CuTa₂O₆ (space group Immm) by r²SCAN+U → incompressibility 204 GPa
Al₉Sb₇Te₃ (space group Imm2) by r²SCAN+rVV10 → G 23 GPa, E 58 GPa
monoclinic HfO₂ (space group P2₁/c) by PBE0, of the electrons alone, at long wavelengths → n_max − n_min 0.074, index of refraction (n) 2.061 [experiment: HfO2 (monoclinic, P21/c): refractive index 2.01 (film, at 550 nm, spectroscopic ellipsometry)]
MgCoIrS4 (space group Imma), (110) surface, no spin by DFT-r2SCAN → surface energy σ 0.95 J/m^2